Calculated properties

rigid-ion Morse (force field) gives Ba3SrMg2Si4O14 [Cm] (+1% uniaxial strain along [010]) an E_strain of 0.478 meV atom⁻¹ and a stress along the uniaxial loading direction (positive for tension) of 0.985 GPa.
hybrid DFT (HSE06) predicts that the Y-Ir-In compound YIrIn [C2/m] (remark: without LO-TO splitting) has a highest Γ-point phonon frequency of 194 cm⁻¹.
DFT (r2SCAN) predicts that ScAgHfS4 [Imma] has a CBM effective mass of 0.35 m_e.
AM05 predicts that Zr2SnC MAX phase has a cell volume per atom of 17.6 Å³/atom.
Experiment gives FeB4 (Pnnm) a volume of 7.28 Å³/atom (diffraction). PET-OMat-S (machine-learned potential) gives the iron boride FeB4 [Pnnm] a cell volume per atom of 7.2 Å³/atom.
MACE-MPA-0 (machine-learned potential) predicts that SnC2N2S2 [P-1] (remark: doubtful: it includes the strain energy of another functional's geometry) has a formation energy per atom of 0.08 eV atom⁻¹.
PET-OMat-S (machine-learned potential) gives RbBiS2 [R-3m] a c44 of 22.46 GPa, a ν_VRH of 0.260, a polycrystalline longitudinal sound velocity of 3.612 km/s, a transverse acoustic velocity vT in polycrystalline form of 2.056 km/s and an elastic Debye temperature θD of 220.4 K.
PET-OMat-S (machine-learned potential) predicts that the Cu-Mo compound CuMo8 [I4/mmm] has a bulk modulus K of 222 GPa.
hybrid DFT (HSE06) predicts that LN-type ZnSnO3 (+1.2% uniaxial strain along [1-100]) has a CBM effective mass of 0.23 m_e.
DFT (r2SCAN) predicts that Co3Al2 [R-3m] has a density of states N(E) averaged over approximately EF ± 0.2 eV of 0.571 states/eV per atom, an electron spin polarization in an energy window around EF of -34.66 % and a largest on-site spin moment of 1.261 μB.
PET-OMAD-S (machine-learned potential) predicts that Mg2Ti4CN [P-3m1] (-1% uniaxial strain along [0001]) has a cell volume per atom of 14.5 Å³/atom.
PBEsol+DMFT predicts that the Mn-Pt-Ni compound MnPt3Ni4 [P4/mmm] (+0.5% biaxial strain in the (001) plane) (remark: not the ground state) has a largest paramagnetic-state d-shell local moment at long times of 3.470 μB and a maximum instantaneous local moment of a d shell of 3.641 μB.
DFT (r2SCAN) gives the Co-Ni-Pd compound CoNi3Pd2 [P3m1] (on the lattice of CoNi3Cu2) a density of states N(E) averaged over approximately EF ± 0.2 eV of 1.000 states/eV per atom, an electron spin polarization in an energy window around EF of -67.01 % and a largest on-site spin moment of 1.864 μB.
MGGAC gives rhombohedral Bi [R-3m] (remark: doubtful: the k-mesh, or the interpolation on it, may be too coarse) a density of states N(E) averaged over approximately EF ± 0.2 eV of 0.052 states/eV per atom.
MACE-MPA-0 (machine-learned potential) predicts that the Ta-W-Ti-Cu compound TaW2Ti4Cu2 [C2/m] has a cell volume per atom of 15.6 Å³/atom.
SevenNet-l3i5 (machine-learned potential) gives the Ti-Co-Li-In compound Ti4Co2LiIn4 [P2/m] a bulk modulus K of 82 GPa.
hybrid DFT (HSE06) predicts that the Ir-Co compound Ir3Co4 [R3m] (-1% uniaxial strain along [1-100]) has a calculated energy band gap of 0.00 eV.
DFT (PBEsol) predicts that ordered In0.6Ga0.4As [P4/mmm] has a formation energy per atom of 0.08 eV atom⁻¹.
hybrid DFT (HSE06) gives the V-Rh-Ni compound V5Rh6Ni [Immm] (-3% uniaxial strain along [100]) a density of states N(E) averaged over approximately EF ± 0.4 eV of 0.571 states/eV per atom, an E_strain of 6.788 meV atom⁻¹ and a stress along the uniaxial loading direction (positive for tension) of -5.073 GPa.
DFT (PBEsol) gives the iron platinum antimonide FePtSb6 [C2/m] a cell volume per atom of 24.1 Å³/atom.
DFT (PBEsol) gives the cobalt vanadium silicide CoV2Si2 [P4/mbm] a net spin moment of 0.22 μB per atom.
PET-MAD-S 1.6 (machine-learned potential) predicts that the sodium calcium beryllium fluoride Na2CaBe2F8 [R-3m] has a formation energy per atom of -3.56 eV atom⁻¹.
DFT (r2SCAN) gives Pd6CoAl2 [Fmmm] (+1% biaxial strain in the (001) plane) (remark: doubtful: the cells may be in different spin or electronic states, so their differences needn't come from the stated change) a density of states N(E) averaged over approximately EF ± 0.2 eV of 0.521 states/eV per atom, an electron spin polarization in an energy window around EF of -44.16 % and a largest on-site spin moment of 2.085 μB.
DFT (PBEsol) predicts that Au3AgIn2 [P3m1] has a lattice constant a of 3.193 Å, a lattice parameter c of 12.92 Å, a ρ of 13.52 g/cc and a mean NN distance of 2.824 Å.